DFT results

Compound & Space group & Case & Theory & Remark & Result & experimental value \\
\hline
Pb$_{2}$NiN$_{2}$ & I4/mmm, no. 139 & at 12 gigapascals & rev-vdW-DF2 & - & a-axis lattice constant 3.541 Å; c-axis lattice parameter 11.69 Å; calculated density 11.35 g/cm3; mean nearest-neighbor separation 2.043 Å; minimum distance from Ni to its nearest neighbors 1.807 Å; maximum first-shell bond length around nickel 1.807 Å & - \\
Nb$_{2}$O$_{5}$ & I4/mmm, no. 139 & - & GW (G0W0 from PBE) & - & computed energy gap 2.19 eV & Nb2O5 (phase not stated): band gap 3.4 eV (approximate) \\
Na$_{2}$CoAlO$_{4}$ & C2/m, no. 12 & uniaxial strain ε = -1.6% along [001] & PET-MAD-S 1.6 (machine-learned potential) & - & strain-induced change in total energy 2.180 meV/atom; σ (uniaxial, tension positive) -4.725 GPa & - \\
HfSnS$_{4}$ & P-3m1, no. 164 & - & PBE+D3(BJ) & - & calculated density 5.344 g/cm3; mean nearest-neighbor separation 2.558 Å; a-axis lattice constant 3.632 Å; c-axis lattice parameter 11.57 Å; average S-site bond length (3 nearest neighbors) 2.558 Å & - \\
In$_{3}$B$_{2}$As$_{2}$Sb$_{3}$ & R3m, no. 160 & - & PBE & - & formation enthalpy 0.43 eV per atom & - \\
RbSnI$_{3}$ & Pm-3m, no. 221 & - & r2SCAN & - & volume per atom 48.2 Å^3/atom & RbSnI3 (Pnma): volume 41.84 Å³/atom (diffraction) \\
HgO & P3$_{2}$21, no. 154 & - & r2SCAN+D3(BJ) & - & volume per atom 16.2 Å^3/atom & HgO (Imm2): volume 16.13 Å³/atom (diffraction) \\
TiSiC$_{2}$ & R3m, no. 160 & - & PBEsol & - & volume per atom 11.6 Å^3/atom & - \\
LiCu & R-3m, no. 166 & - & PBE & - & density of electronic states g(E) within roughly 0.2 eV on either side of the Fermi level 0.334 states/eV per atom & - \\
ordered WS$_{0.5}$Se$_{1.5}$ & - & nanosheet & HSE06@PBE & doubtful & conduction band minimum below the vacuum level 3.03 eV & - \\
GaSbTe$_{3}$ & - & nanosheet & AM05 & doubtful & electron work function 4.45 eV & - \\
FeRhPtAl & Pmmm, no. 47 & at 1.5 gigapascals & PET-OMat-S (machine-learned potential) & - & volume per atom 13.9 Å^3/atom & - \\
C & - & nanosheet & PBE & - & in-plane ⟨Y$_{2D}$⟩ 342.4 N/m & - \\
Os2Ge3 & P-4c2 & - & r2SCAN & - & volume per atom 15.5 Å^3/atom & volume 15.02 Å³/atom (diffraction) \\
AlIn3Sb2As2 & Pm & - & PBEsol & - & formation enthalpy -0.15 eV per atom & - \\
γ-TiAl & - & -1.2% biaxial strain parallel to (100) & MEAM (force field) & without LO-TO splitting & highest-frequency Γ mode without LO–TO splitting 397 cm^-1 & - \\
GaAlO3 & R-3 & -2.4% biaxial strain in the (10-10) plane & MACE-MPA-0 (machine-learned potential) & - & volume per atom 9.1 Å^3/atom & - \\
GaB5N4P2 & Cm & at 0.5 GPa & PBE+D3(BJ) & - & maximum first-shell bond length around gallium 1.891 Å; (V − V$_{0}$)/V$_{0}$ -2.404 % & - \\
β-Ge$_{3}$N$_{4}$ & P6$_{3}$/m, no. 176 & -0.5% biaxial strain parallel to (0001) & HSE06@PBE & - & computed energy gap 3.70 eV & - \\
NbSiCSn & P3m1 & - & PBE & - & computed energy gap 0.00 eV & - \\
ordered ZnSn$_{0.5}$Si$_{0.5}$O$_{3}$ & R3, no. 146 & - & PBE & - & formation enthalpy -1.72 eV per atom & - \\
Cd4SeTe3 & Pmm2 & - & PET-OMAD-S+D3(BJ) (machine-learned potential) & - & volume per atom 31.4 Å^3/atom & - \\
In2Al4NP5 & Cm & +1.5% uniaxial strain along [100], other dimensions held & r2SCAN & - & strain-induced change in total energy 2.273 meV/atom; σ (uniaxial, tension positive) 2.475 GPa & - \\
Mg$_{2}$Cu$_{5}$ & I4/mmm, no. 139 & - & PET-MAD-S 1.6 (machine-learned potential) & without LO-TO splitting & highest-frequency Γ mode without LO–TO splitting 278 cm^-1 & - \\